compound; space group; system; theory; remark; result; measured
orthorhombic Mg3Mo2O9; No. 62; -; r2SCAN; -; "crystallographic density Dx 3.44 g/cm^3; formation energy with respect to competing phases 25 meV/atom; cohesive energy 5.53 eV atom⁻¹"; -
BeGeN2; I-42d; -; r2SCAN; -; bulk modulus B 209 GPa; -
triclinic Zn3Be8GaTe12; No. 1; -; r2SCAN, without spin-orbit coupling, over all directions; -; electron effective mass 2.31 mₑ; -
tetragonal Si5O4Se6; No. 82; -; r2SCAN; -; "crystallographic density Dx 2.69 g/cm^3; cohesive energy 4.79 eV atom⁻¹"; -
CsAgZnGeP4; I-4; -; r2SCAN+rVV10; -; calculated band gap 1.35 eV; -
rhombohedral ScVC2; No. 166; -; r2SCAN; -; V/N 10.4 Å^3/atom; -
orthorhombic Mg6Sb2Te3; No. 44; (512) facet; r2SCAN+rVV10; -; surface energy per unit area 0.53 J m-2; -
BaPdSi; P213; (210) surface; r2SCAN; -; surface energy per unit area 0.91 J m-2; -
Sc2Ni7; R-3m; -; r2SCAN; -; E_f -0.36 eV atom⁻¹; -
half-Heusler MnCoSb; F-43m; (311) surface; r2SCAN; -; surface energy per unit area 1.51 J m-2; -
triclinic Mg8Cd3InTe12; No. 1; -; HSEsol; -; calculated band gap 0.00 eV; -
hexagonal Pr3Sm2Ge3; No. 193; (10-11) facet; PBEsol; -; surface energy per unit area 1.09 J m-2; -
triclinic Lu3GeNb3WO16; No. 1; -; r2SCAN; -; electronic dielectric permittivity εel (r2SCAN meta-GGA) 5.19; -
hexagonal LiBaP; No. 194; -; r2SCAN; -; magnetization M 0.00 Bohr magnetons per atom; -
ThV26; Im-3m; (310) surface; r2SCAN; -; surface energy per unit area 2.35 J m-2; -
cubic manganese arsenide; No. 216; -; r2SCAN; -; E_f -0.17 eV atom⁻¹; MnAs (P63/mmc): formation enthalpy -13.7 kcal/mol (298 K)
trigonal Cu3Sn4I; No. 164; -; r2SCAN+rVV10; -; "crystallographic density Dx 7.19 g/cm^3; cohesive energy 3.39 eV atom⁻¹; total density of states (TDOS) at EF 0.425 per eV per atom"; -
Ta5Se2; I4/mmm; -; r2SCAN+D4; -; "crystallographic density Dx 13.27 g/cm^3; formation energy with respect to competing phases 1 meV/atom; total density of states (TDOS) at EF 0.62 per eV per atom"; -
monoclinic Zn2PtO4; No. 13; -; r2SCAN (on a learned potential's structures, which DFT didn't relax again where its forces were small, with any size correction from that potential's own relaxations); here with no correction for the supercell's size; migration energy for vacancy-mediated O diffusion along the most favorable pathway 1.76 eV; -
tetragonal Ti2TcAl; No. 123; (001) facet; r2SCAN; -; "ΔE_ads(OH) at the r²SCAN level -1.86 eV; ΔE_Cl* (r2SCAN) -2.42 eV; r2SCAN adsorption energy of Cl relative to that of OH -0.56 eV"; -
monoclinic Ti13W2O32; No. 5; -; r2SCAN+rVV10; -; "shear modulus G 62 GPa; modulus of elasticity 162 GPa"; -
LiRuTeO6; P-31c; -; r2SCAN; -; "shear modulus G 35 GPa; modulus of elasticity 92 GPa"; -
Li2AgI3; Cmc21; -; HSE06; -; calculated band gap 3.69 eV; -
hexagonal Ca2PtSi3; No. 191; (20-21) facet; r2SCAN; -; surface energy per unit area 1.07 J m-2; -
tetragonal Cu4O3; No. 141; -; r2SCAN; -; "maximum local moment m_max 0.57 μB; saturation magnetization 0.00 T; energy of the lowest non-ferromagnetic order relative to the ferromagnetic state -30 meV per magnetic atom"; ordered moment 0.46 μB (for Cu, on Cu²⁺, the only magnetic site, by neutron diffraction, on a natural single crystal)
cubic Nd4Si4O5N6; No. 198; -; r2SCAN; -; E_f -2.35 eV atom⁻¹; -
hexagonal Re3Co; No. 194; (10-10) facet; r2SCAN; -; surface energy per unit area 2.96 J m-2; -
monoclinic Eu4WO7; No. 4; (101) facet; r2SCAN; -; surface energy per unit area 0.94 J m-2; -
orthorhombic AuPS; No. 62; -; r2SCAN; -; E_f -0.14 eV atom⁻¹; -
rhombohedral zirconium(IV) nitride; No. 166; -; r2SCAN; -; E_f -1.76 eV atom⁻¹; -
hexagonal Zr6CoAl2; No. 189; -; r2SCAN; the magnetic order is undecided; magnetization M 0.14 Bohr magnetons per atom; -
rhombohedral niobium(III) oxide; No. 148; -; r2SCAN; -; bulk modulus B 155 GPa; -